Formula  Space group  Case  Functional  Result  observed
trigonal In₅GaN₄As₂  P31m  -  SevenNet-0 (machine-learned potential)  E_f 0.12 eV/atom  -
trigonal W₂Mo₂Se₅Te₃  P3m1  -  PBE+D3(BJ)  E_f -0.43 eV/atom  -
orthorhombic Ti₃V₂N₅  Immm  -  r²SCAN  E_f -1.66 eV/atom  -
orthorhombic NiGe  -  -  PET-OMat-S (machine-learned potential)  Hill-averaged shear modulus G_H 50.79 GPa; E_VRH 135.2 GPa; Poisson's ratio (Hill) 0.331; polycrystalline longitudinal sound velocity 5.011 km/s; transverse acoustic velocity v_T in polycrystalline form 2.521 km/s; Debye characteristic temperature from elastic data 352.2 K  -
BaPbZr2O6  Pmm2  -1.5% biaxial strain in the (010) plane  PET-OMat-S+D3(BJ) (machine-learned potential)  strain energy 5.979 meV atom⁻¹; avg. in-plane stress (+ = tension) -4.568 GPa  -
hexagonal TaNb₂N₃  P6̄m2  under uniaxial strain of -2% in the [112̄0] direction  PBEsol  lattice constant c 8.609 Å; density 10.75 g/cm^3; mean nearest-neighbour (NN) spacing 2.201 Å; min. Ta–1NN distance 2.200 Å; maximum first-shell Ta–neighbour separation r_max 2.219 Å; mean transverse strain ε_trans 0.436 %  -
monoclinic AlGaO₃  Cm  -  PW91  calculated bandgap 3.03 eV  AlGaO3 (alloy, R-3c): band gap = 6.45 eV (film, XPS energy-loss onset)
orthorhombic GaAl₂N₃  C222  under an applied pressure of 2.5 GPa  r²SCAN  mean atomic volume 10.6 A^3/atom  -
TiSiC2  P63mc  -3% biaxial strain in the (0001) plane  PBEsol  frequency of the lowest Γ-point optical mode (negative values denote imaginary frequencies) 75.06 1/cm  -
tetragonal ScCu₄Al₈  I4/mmm  -  r²SCAN  density 4.515 g/cm^3; mean nearest-neighbour (NN) spacing 2.596 Å; cell length a 8.665 Å; lattice constant c 5.046 Å; Sc-site bond length averaged over the 20 nearest neighbours 3.183 Å  -
HfZr3O8  Amm2  -  PET-MAD-S 1.6 (machine-learned potential)  mean atomic volume 11.3 A^3/atom  -
tetragonal Ti₂CoCu  P4/mmm  +2% (100) biaxial strain, out-of-plane dimension fixed  SevenNet-0 (machine-learned potential)  strain energy 7.896 meV atom⁻¹; avg. in-plane stress (+ = tension) 4.407 GPa  -